Computed values

DFT-r2SCAN gives Rb substituting for K in KGaH (C2/m) (1 in 24) a length of lattice vector a of 8.107 Å, a b of 4.700 Å, a c-axis length of 7.353 Å, an average distance from the impurity site to the 4 nearest atoms of 2.798 Å and a relative variation of the volume per atom of 0.498 %.
DFT-r2SCAN predicts that the point defect Na_{Cd} in CdO (Fm3̄m) (x_Na = 3.7%) has a length of lattice vector a of 4.700 Å, an average distance from the impurity site to the 6 nearest atoms of 2.413 Å and a relative variation of the volume per atom of -0.391 %.
DFT-HSE06 predicts that the point defect Cu_{Cd} in CdF₇TlZr (Cmcm) (on 1 of 4 sublattice sites) has a length of lattice vector a of 6.775 Å, a b of 11.30 Å, a c-axis length of 8.371 Å, an average distance from the impurity site to the 7 nearest atoms of 2.170 Å and a relative variation of the volume per atom of -2.788 %.
DFT-r2SCAN predicts that HfPdSi2 (Pmc21) has a length of lattice vector a of 3.069 Å, a b of 6.957 Å, a c-axis length of 6.062 Å, a density ρ of 8.751 g/cm3, a nearest-neighbor distance averaged over all atoms of 2.565 Å and a shortest interatomic distance d_min of 2.502 Å.
DFT-r2SCAN predicts that Br substituting for S in CuBS2 (I-42d) (1 in 16) has a length of lattice vector a of 5.019 Å, a c-axis length of 9.161 Å, an average distance from the impurity site to the 2 nearest atoms of 2.260 Å and a relative variation of the volume per atom of 2.538 %.
DFT-r2SCAN gives Mg₂NSc₆ (Fm3̄m) a length of lattice vector a of 9.136 Å, a density ρ of 2.895 g/cm3, a nearest-neighbor distance averaged over all atoms of 2.439 Å and a shortest interatomic distance d_min of 2.213 Å.
DFT-HSE06 predicts that YAgS2 (P2/m) has a length of lattice vector a of 6.706 Å, a b of 4.028 Å, a c-axis length of 6.964 Å, a density ρ of 4.608 g/cm3, a nearest-neighbor distance averaged over all atoms of 2.578 Å and a lattice angle β of the conventional cell of 91.58 degrees.
DFT-r2SCAN predicts that the point defect Zr_{Ta} in CTa (P6₃/mmc) (on 1 of 18 sublattice sites) has a length of lattice vector a of 3.150 Å, a c-axis length of 5.516 Å, an average distance from the impurity site to the 6 nearest atoms of 2.337 Å and a relative variation of the volume per atom of 0.897 %.
DFT-PBEsol gives the point defect Mo_{Ta} in Fe₃NiTa₂ (R3̄m) (on 1 of 8 sublattice sites) a length of lattice vector a of 4.685 Å, a c-axis length of 11.75 Å, an average distance from the impurity site to the 16 nearest atoms of 2.787 Å and a relative variation of the volume per atom of -0.640 %.
DFT-r2SCAN gives Bi substituting for Y in Y2V2O7 (Fd-3m) (1 in 8) a length of lattice vector a of 10.02 Å, an average distance from the impurity site to the 2 nearest atoms of 2.244 Å and a relative variation of the volume per atom of 0.820 %.
DFT-r2SCAN gives the point defect Zn_{Cu} in Cu₂Pd₇ (P3̄1m) (x_Zn = 16.7%) a length of lattice vector a of 4.734 Å, a c-axis length of 6.628 Å, an average distance from the impurity site to the 12 nearest atoms of 2.708 Å and a relative variation of the volume per atom of 0.281 %.
DFT-r2SCAN gives Pb substituting for V in CaV2O6 (C2/m) (1 in 6) a length of lattice vector a of 10.20 Å, a b of 3.692 Å, a c-axis length of 7.249 Å, an average distance from the impurity site to the 5 nearest atoms of 2.108 Å and a relative variation of the volume per atom of 3.791 %.
DFT-r2SCAN predicts that N₃Ta₂Ti₂ (Fmmm) has a length of lattice vector a of 6.094 Å, a b of 6.085 Å, a c-axis length of 8.516 Å, a density ρ of 10.51 g/cm3, a nearest-neighbor distance averaged over all atoms of 2.126 Å and a mean nearest-neighbour (NN) distance of tantalum for a coordination number of 4 of 2.141 Å.
DFT-r2SCAN gives the point defect Hf_{Sr} in AgCu₂Sb₂Sr (P3̄m1) (on 1 of 4 sublattice sites) a length of lattice vector a of 4.408 Å, a c-axis length of 7.562 Å, an average distance from the impurity site to the 6 nearest atoms of 3.061 Å and a relative variation of the volume per atom of -4.343 %.
DFT-PBEsol predicts that a (001) slab of InPt₃Rh (~8 Å slab cut parallel to the {110} planes of the tetragonal parent structure) has a length of lattice vector a of 3.925 Å, a b of 19.94 Å, a nearest-neighbor distance averaged over all atoms of 2.725 Å and a separation of the outermost nuclei along the surface normal of 6.368 Å.
DFT-r2SCAN gives ordered In₁.₅Al₁.₅BN₄ (Cmm2) a length of lattice vector a of 6.231 Å, a b of 6.267 Å and a c-axis length of 8.830 Å.
DFT-r2SCAN gives Lu substituting for Y (next to 2 Al, 10 Y and 1 Zn) in Y8ZnAl2 (P-1) (1 in 24) a length of lattice vector a of 5.086 Å, a b of 6.732 Å, a c-axis length of 9.573 Å, an average distance from the impurity site to the 13 nearest atoms of 3.507 Å and a relative variation of the volume per atom of -0.521 %.
DFT-r2SCAN gives the point defect Al_{B} in tetragonal BFe₂ (I4/mcm) (on 1 of 8 sublattice sites) a length of lattice vector a of 5.190 Å, a c-axis length of 4.280 Å, an average distance from the impurity site to the 10 nearest atoms of 2.309 Å and a relative variation of the volume per atom of 5.043 %.
DFT-r2SCAN predicts that the point defect Ni_{Pd} (12-fold site) in AlPd₅Y (P4/mmm) (on 1 of 20 sublattice sites) has a length of lattice vector a of 4.076 Å, a c-axis length of 7.012 Å, an average distance from the impurity site to the 12 nearest atoms of 2.865 Å and a relative variation of the volume per atom of -0.769 %.
DFT-r2SCAN gives Mo substituting for Ti (site 3 of 4) in Ti4Nb3VN8 (Cm) (1 in 12) a length of lattice vector a of 10.02 Å, a b of 3.025 Å, a c-axis length of 10.64 Å, an average distance from the impurity site to the 6 nearest atoms of 2.201 Å and a relative variation of the volume per atom of 0.292 %.
DFT-r2SCAN gives the point defect Cu_{Zn} in ordered Mg₀.₅Zn₀.₅TlF₃ (Fm3̄m) (on 1 of 4 sublattice sites) a length of lattice vector a of 8.196 Å, an average distance from the impurity site to the 6 nearest atoms of 2.062 Å and a relative variation of the volume per atom of -0.137 %.
DFT-r2SCAN predicts that the point defect Zr_{Ta} in Co₉CuTaW (R3m) (on 1 of 4 sublattice sites) has a length of lattice vector a of 5.082 Å, a c-axis length of 18.65 Å, an average distance from the impurity site to the 12 nearest atoms of 2.605 Å and a relative variation of the volume per atom of 0.701 %.
DFT-PBEsol gives Fe substituting for Ni (site 2 of 3) in WNi7 (P-6m2) (1 in 21) a length of lattice vector a of 5.007 Å, a c-axis length of 4.052 Å, an average distance from the impurity site to the 12 nearest atoms of 2.491 Å and a relative variation of the volume per atom of 0.229 %.
DFT-r2SCAN predicts that the point defect Cl_{S} (site 1 of 3) in K₂S₅Sn₂ (C2/c) (on 1 of 20 sublattice sites) has a length of lattice vector a of 11.05 Å, a b of 7.774 Å, a c-axis length of 11.97 Å, an average distance from the impurity site to the 2 nearest atoms of 2.695 Å and a relative variation of the volume per atom of 1.287 %.
DFT-r2SCAN gives the point defect Al_{W} in NiO₄W (P2/c) (x_Al = 25%) (remark: not the ground state) a length of lattice vector a of 4.449 Å, a b of 5.504 Å, a c-axis length of 4.883 Å, an average distance from the impurity site to the 6 nearest atoms of 1.955 Å and a relative variation of the volume per atom of -6.000 %.
DFT-PBEsol gives O substituting for N in MnN (I4/mmm) (1 in 16) a length of lattice vector a of 2.905 Å, a c-axis length of 4.052 Å, an average distance from the impurity site to the 6 nearest atoms of 2.143 Å and a relative variation of the volume per atom of 0.589 %.
DFT-r2SCAN predicts that 2H-Ge has a length of lattice vector a of 3.993 Å and a c-axis length of 6.600 Å. Measurements on Ge (P63/mmc) find a = 3.986, c = 6.577 Å (nanostructure, synchrotron X-ray diffraction).
DFT-r2SCAN predicts that the point defect Au_{Zn} (site 1 of 3) in YbZn₁₁ (I4₁/amd) (on 1 of 22 sublattice sites) has a length of lattice vector a of 10.50 Å, a c-axis length of 6.692 Å, an average distance from the impurity site to the 12 nearest atoms of 2.819 Å and a relative variation of the volume per atom of 0.677 %.
DFT-r2SCAN gives Au₄In₃Sb (Pmm2) a length of lattice vector a of 3.910 Å, a b of 4.128 Å and a c-axis length of 10.68 Å.
DFT-r2SCAN gives the point defect Ni_{Co} in L21 Co₂FeGa (on 1 of 16 sublattice sites) a length of lattice vector a of 5.678 Å, an average distance from the impurity site to the 8 nearest atoms of 2.477 Å and a relative variation of the volume per atom of 0.326 %.
DFT-r2SCAN predicts that Co₃MgTi₂ (P4/mmm) has a length of lattice vector a of 2.975 Å, a c-axis length of 9.141 Å, a density ρ of 6.094 g/cm3, a nearest-neighbor distance averaged over all atoms of 2.538 Å and a mean nearest-neighbour (NN) distance of magnesium for a coordination number of 14 of 2.843 Å.
DFT-HSE06 gives Pd substituting for Zr in cubic BaZrO3 (Pm-3m) (1 in 8) a length of lattice vector a of 4.166 Å, an average distance from the impurity site to the 6 nearest atoms of 2.034 Å and a relative variation of the volume per atom of -1.875 %.